Simulation summary

Formula & Symmetry & System & Theory & Remark & Result & experiment \\
\hline
Ag$_2$Au$_3$In$_5$ & Pm & - & DFT (PBEsol) & doubtful: the cell and its end members may not have kept one structure & energy of mixing from AgIn and AuIn in the Pm structure -20.77 meV/atom & - \\
tetragonal tin monoxide & - & freestanding sheet, 3L & PBE+D3(BJ) & - & electron affinity 3.79 eV & SnO (P4/nmm): electron affinity = 3.8 eV (printed film about 4 nm thick, UPS) \\
BaPbO$_3$ (barium metaplumbate) & Imma & - & SevenNet-0 (machine-learned potential) & - & volume 16.5 Å³ per atom & volume = 15.44 Å³/atom (diffraction) \\
ordered InAs$_{0.125}$P$_{0.375}$Sb$_{0.5}$ & P3m1 & - & PET-OMAD-S (machine-learned potential) & - & energy of formation -0.09 eV per atom & - \\
GeCrTe$_3$ & - & neutral Te-site vacancy in a sheet, 30-atom supercell, referenced to the pure elements & DFT (PBEsol) & - & defect formation energy 1.58 eV & - \\
ordered In$_{0.4}$Ga$_{0.6}$As & R3m & (11$\bar{2}$0) surface, film thickness 8.2 Å & DFT (PBE) & doubtful: it includes the strain energy of another functional's geometry & surface energy 0.43 J/m² & - \\
ordered Ge$_{0.2}$Si$_{0.8}$ & C2/m & B atom occupying a Si lattice site (site 2 of 4), sublattice concentration 1/24 & DFT (PBEsol) & - & lattice constant a 6.652 Å; lattice constant b 3.840 Å; lattice constant c 15.86 Å; mean distance from the doped site to its 4 nearest neighbours 2.098 Å; change in volume per atom -2.836 % & - \\
ordered Hf$_{0.25}$Ti$_{0.25}$Zr$_{0.5}$O$_2$ & P1 & - & DFT (PBE) & - & density 6.410 g/cm³; mean distance to the nearest neighbour 1.998 Å; lattice constant a 5.113 Å; lattice constant b 5.116 Å; lattice constant c 5.375 Å; mean distance from Hf to its 7 nearest neighbours 2.158 Å & - \\
BiSb$_5$Se$_3$Te$_6$ & Cm & - & r²SCAN+rVV10 & doubtful: the gap is so narrow that the bands may be inverted & mean electron mass 0.09 electron masses & - \\
Sn$_2$GeSeTe$_2$ & P3m1 & - & WC & doubtful: the gap is so narrow that the bands may be inverted & hole mass (harmonic mean over directions) 0.120 m_e & - \\
ZnSnCTe & R3m & - & MACE-MPA-0 (machine-learned potential) & without LO-TO splitting & top optical phonon 444 cm⁻¹ & - \\
BiInO$_3$ (bismuth indate) & R32 & neutral In-site vacancy, 30-atom supercell & HSE03 & - & calculated widest gap near the Fermi level 1.234 eV; calculated gap between filled and empty levels 0.000 eV & - \\
MgZn$_2$O$_3$ & P3m1 & neutral Mg-site vacancy, +0.75% biaxial strain in the (0001) plane (cubic {111}), 24-atom supercell, referenced to the pure elements & PET-OMat-S (machine-learned potential) & - & defect formation energy 7.85 eV & - \\
SnSi$_5$C$_6$ & P3m1 & - & r2SCAN meta-GGA & - & lattice constant a 3.160 Å; lattice constant c 15.59 Å & - \\
Ni2InSb & Pmn21 & - & SevenNet-0 (machine-learned potential) & - & shear modulus (Hill average) 17.46 GPa; Young's modulus (Hill average) 49.67 GPa & - \\
rhombohedral nickel selenide & - & (11$\bar{2}$0) surface, film thickness 4.9 Å & DFT (PBEsol) & - & work function 4.90 eV & - \\
delta-gallium selenide & P6$_3$mc & freestanding sheet, 2L & HSE06@PBE & - & calculated smallest direct gap 2.253 eV & GaSe (P63mc): band gap = 3.5 eV (film, 1 layer, 77 K, scanning tunnelling spectroscopy) \\
ordered Sn$_{0.5}$Ge$_{0.5}$ & F$\bar{4}$3m & - & PET-OMAD-S (machine-learned potential) & - & shear modulus (Hill average) 24.98 GPa; Young's modulus (Hill average) 64.08 GPa; energy of mixing from Ge and Sn in the Fd-3m structure 33.60 meV/atom; Poisson's ratio (Hill average) 0.283; longitudinal speed of sound in a polycrystal 3.847 km/s; transverse speed of sound in a polycrystal 2.118 km/s & - \\
AgAl & P$\bar{6}$m2 & neutral Al-site vacancy, 36-atom simulation cell, Al-rich chemical potentials & DFT (PBEsol) & doubtful: it includes the strain energy of another functional's geometry & defect formation energy 0.21 eV & - \\
Sc4AlInN6 & Cmmm & - & r2SCAN meta-GGA & doubtful: the cell and its end members may not have kept one structure & energy of mixing from Sc2InN3 and Sc2AlN3 in the I4/mmm structure 21.74 meV/atom & - \\
Au4Cu & R-3m & (10-11) surface, 5.0 Å film & DFT (PBE) & - & mean distance to the nearest neighbour 2.693 Å; distance between the film's outermost nuclei 4.485 Å; shortest distance between two atoms 2.610 Å & - \\
Cd$_5$HgS$_6$ & Pm & - & DFT (PBEsol) & - & energy of formation -0.54 eV per atom & - \\
ordered In$_{0.5}$Ga$_{0.5}$P$_{0.5}$As$_{0.5}$ & P3m1 & (11$\bar{2}$0) surface, film thickness 6.1 Å & PW91 & - & calculated smallest direct gap 1.413 eV & - \\
PtPdGe$_2$ & Pmn2$_1$ & (100) surface, film thickness 7.4 Å & r2SCAN meta-GGA & - & density of states within about 0.4 eV of the Fermi level 0.444 states/eV per atom & - \\
Na$_2$BaMgN$_2$O$_8$ & P$\bar{3}$ & - & MACE-MPA-0+D3(BJ) (machine-learned potential) & - & elastic constant C44 35.48 GPa; highest zone-centre vibration of the computed cell 1035 cm⁻¹; Poisson's ratio (Hill average) 0.274; longitudinal speed of sound in a polycrystal 5.555 km/s; transverse speed of sound in a polycrystal 3.101 km/s; elastic Debye temperature 451.6 K & - \\
ordered Ga$_{0.5}$Al$_{0.5}$N & P3m1 & O atom occupying a N lattice site (site 3 of 6), sublattice concentration 1/24 & DFT (PBEsol) & doubtful & substitution energy -0.46 eV & - \\
α-cristobalite SiO2 & P41212 & - & DFT (PBE) & doubtful: it includes the strain energy of another functional's geometry & energy of formation -2.69 eV per atom & formation enthalpy = -3.142 eV/atom (α-cristobalite, 298 K) \\
TiVO4 & I-4m2 & (100) surface, 7.5 Å film & DFT (PBEsol) & - & net moment 0.14 μB per atom & - \\
NaYS$_2$ (sodium yttrium sulfide) & R$\bar{3}$m & (11$\bar{2}$0) surface, film thickness 4.0 Å & PET-OMAD-S (machine-learned potential) & - & surface energy 0.72 J/m² & - \\
zinc-blende AlAs & F-43m & (110) surface, 16.2 Å film & PBEsol+D3(BJ)-ATM & - & surface energy 1.06 J/m² & - \\
ordered Hf$_{0.5}$Ti$_{0.5}$SSe & P2/m & neutral Ti-on-Hf antisite defect, 24-atom supercell, referenced to the pure elements & DFT-LDA & doubtful: it includes the strain energy of another functional's geometry & defect formation energy 0.78 eV & - \\
In2AlP3 & I-4m2 & (100) surface, 8.1 Å film & LAK & doubtful: it includes the strain energy of another functional's geometry & surface energy 0.83 J/m² & - \\